DFT results

| Formula | Symmetry | Case | Method | Result | experiment |
|---|---|---|---|---|---|
| NbCu2 intermetallic | P6/mmm, No. 191 | spin-unpolarized | r2SCAN | shear modulus 89.2 GPa; Young's modulus 230 GPa | - |
| NaY2RuIrH12 | R3m | - | r2SCAN | formation energy -0.58 eV per atom | - |
| Cu2Ag6Zn3Si2 | I4/mmm | - | r2SCAN | net magnetic moment 0.00 μB per atom | - |
| LaNiSn2 intermetallic | Cmcm, No. 63 | (001) facet, spin-unpolarized | r2SCAN | work function 3.99 eV | - |
| TmZr2 intermetallic | P6/mmm, No. 191 | - | r2SCAN | share of the positive part of the expansion at 300 K that modes with a negative Grüneisen parameter cancel, by r2SCAN 0.00 %; mean linear thermal expansion at 300 K in the full quasi-harmonic approximation by r2SCAN 8.5 10⁻⁶/K | - |
| NiZnAl4 intermetallic | P4/mmm, No. 123 | - | r2SCAN | net magnetic moment 0.00 μB per atom | - |
| NaSr3Bi3WO12 | P1, No. 1 | - | r2SCAN | net magnetic moment 0.00 μB per atom | - |
| KHTe | Pbca, No. 61 | (100) facet | r²SCAN+rVV10 | surface energy 0.17 J/m² | - |
| TcNi intermetallic | Pmma, No. 51 | - | r2SCAN | bulk modulus 285 GPa | - |
| GeS2F12 | Pnnm, No. 58 | element: S | BSE on r²SCAN | depth of the S K edge's first peak under the conduction band by the Bethe-Salpeter equation 6.8 eV; linear dichroism of the S K edge 1.39 Mb | - |
| arsenic anhydride | P4_12_12, No. 92 | - | HSE06 | volume 12.2 Å³ per atom | As2O5 (P212121): volume = 12.07 Å³/atom (diffraction) |
| tungsten sulfide selenide | P-3m1, No. 164 | temperature: 300 | r²SCAN+rVV10 | mean lattice thermal conductivity with one isotope of each element at 300 K by the Boltzmann equation in r2SCAN 88.70 W/(m K); share of the heat-carrying phonons' scattering that is by four-phonon collisions at 300 K by the Boltzmann equation in r2SCAN 4.4 %; free path beyond which half of the heat is carried at 300 K by the Boltzmann equation in r2SCAN 285.4 nm | - |
| Hf7Zr8GeO32 | I-42m, No. 121 | - | MPB, on r²SCAN with the gap of HSE06 | shortest wavelength at which a waveguide's dispersion is anomalous 504 nm | - |
| Nb2CH2 | Fdd2 | (111) surface | r2SCAN | surface energy 1.94 J/m² | - |
| distrontium silicate | Pnma, No. 62 | - | r2SCAN | density 3.96 g/cm³; energy above competing phases 52 meV/atom; cohesive energy 6.03 eV/atom | density = 4.506 g/cm³ (orthorhombic) |
| delafossite copper scandium oxide | R-3m, No. 166 | temperature: 300 | r2SCAN | lattice thermal conductivity along c at 300 K by the Boltzmann equation in r2SCAN 28.96 W/(m K); ratio of the lattice thermal conductivity to the linear expansion at 300 K in r2SCAN 6.17 MW/m | - |